C8H10 (P21/c): calculated and measured properties

Volume. Calculations give 8.631 Å³/atom with PET-OMat-S+D3(BJ) (machine-learned potential), 8.727 Å³/atom with HSE06+D3, 8.473 Å³/atom with rVV10, 8.453 Å³/atom with r²SCAN+D3(BJ) and 8.39 Å³/atom with r²SCAN+rVV10. In the lab it is 9.18 Å³/atom (160 K, diffraction).